DFT results

| compound | symmetry | system | observed | functional | remark | result |
|---|---|---|---|---|---|---|
| Pt3NiGeSi3 | Pm | -2% uniaxial strain along [100] | - | DFT (PBEsol) | - | a 5.380 angstrom; unit-cell edge length b 3.596 angstrom; c-axis length 5.937 angstrom; theoretical density 11.58 g/cm3; average nearest-neighbor distance ⟨dNN⟩ 2.374 angstrom; distance from germanium to the closest atom in its first coordination shell 2.382 angstrom |
| monoclinic In₂GaAlAs₃P | Cm, No. 8 | -1.2% equibiaxial strain in (001) | - | DFT (PBEsol) | - | electron band mass 0.04 m_e |
| orthorhombic Hg₃Sb | Pmmm, No. 47 | - | - | DFT (PBEsol) | - | longest Sb–neighbour distance in the first coordination sphere 3.264 angstrom |
| rhombohedral ordered Sn₀.₅Ge₀.₅S | R3m, No. 160 | - | - | rev-vdW-DF2 | - | Debye temperature derived from elastic moduli 251.5 K |
| MgZn3O4 | Pmm2 | -2% biaxial strain in the (001) plane | - | rigid-ion Morse (force field) | - | strain-induced change in total energy 2.451 meV/atom; average in-plane normal stress (+ tensile, − compressive) -1.758 GPa |
| monoclinic SnWO₅ | Pm, No. 6 | -0.8% equibiaxial strain in (001) | - | DFT (r2SCAN) | - | atomic volume 13.3 Å³/atom |
| hexagonal ordered K₀.₅Li₀.₅Se | P6₃/mmc, No. 194 | constrained to the KLiS₂ lattice | - | DFT (PBEsol) | - | average nearest-neighbor distance ⟨dNN⟩ 2.619 angstrom; average first-shell bond length around the Se site 2.358 angstrom |
| WTe2 | - | sheet, +0.8% uniaxial strain in its plane, at right angles to a shortest lattice vector | - | HSE06@PBE | doubtful: the step to a band edge, which was taken from another method's bands, may not hold here | IP 4.84 eV |
| CaIrO3 | Cmcm | - | volume 11.31 Å³/atom (205 K, diffraction) | DFT (PBEsol) | - | atomic volume 11.1 Å³/atom |
| monoclinic Hf₃ZrS₆Se₂ | Cm, No. 8 | -1.2% equibiaxial strain in (100) | - | PBE+D3(BJ) | - | atomic volume 21.9 Å³/atom |
| palladium | - | +2% equibiaxial strain in (001) | unstrained Pd (Fm-3m): volume 14.75 Å³/atom (diffraction) | DFT (PBE) | - | atomic volume 15.6 Å³/atom |
| CdCoO2 | R-3m | -1.2% biaxial strain in the (11-20) plane | - | DFT (PBEsol) | - | net spin moment 0.76 μB per atom |